First-principles data

Compound, Space group, Method, Result, observed
monoclinic Cl4 Np1 Rb1, C2/c, r²SCAN+rVV10, magnetization 0.25 T, -
monoclinic Cs2 O1 Se2 Si1, C2/m, r²SCAN+rVV10, shortest Si–O distance 1.71 Å; shortest Si–Se distance 2.21 Å; shortest Cs–Se distance 3.55 Å; shortest Cs–O distance 3.56 Å, -
BiIn3Te6, P21/m, r²SCAN+rVV10, formation energy relative to the convex hull 69 meV/atom; cohesive energy of the solid 2.86 eV/atom; ρ_calc 6.66 g/cm^3; formation energy with SOC -0.296 eV/atom, -
tetragonal N4 Na1 Rb1, I41/amd, r2SCAN, imaginary part of the dielectric constant due to interband transitions at 3 eV 0.00; imaginary part of the dielectric constant due to interband transitions at 5 eV 0.39, -
monoclinic Cl4 I2 Mo1 Tl2, C2/m, HSE06, computed band gap 0.9 eV, -
Sc5P4Se, I4/m, r2SCAN, imaginary part of the dielectric constant due to interband transitions at 0.5 eV 1.9; imaginary part of the dielectric constant due to interband transitions at 0.75 eV 1.2; imaginary part of the dielectric constant due to interband transitions at 1 eV 1.3; imaginary part of the dielectric constant due to interband transitions at 1.25 eV 3.8; imaginary part of the dielectric constant due to interband transitions at 1.5 eV 8.0; imaginary part of the dielectric constant due to interband transitions at 2 eV 9.7, -
YHgIn2, P4/mmm, r2SCAN, unscreened Drude plasma energy 5.61 eV; energy of the lowest-lying plasmon 11.92 eV; plasmonic FOM (−Re ε/Im ε) at 633 nm 0.81; fraction of incident sunlight absorbed by an opaque specimen 28 %; luminous transmittance of a 10 nm thick film 19 %; width of the hyperbolic frequency range 0.00 eV, -
tetragonal Al1 Na1 Si1, P4/nmm, r2SCAN, mean atomic volume 21 Å³/atom, volume = 21.03 Å³/atom (diffraction)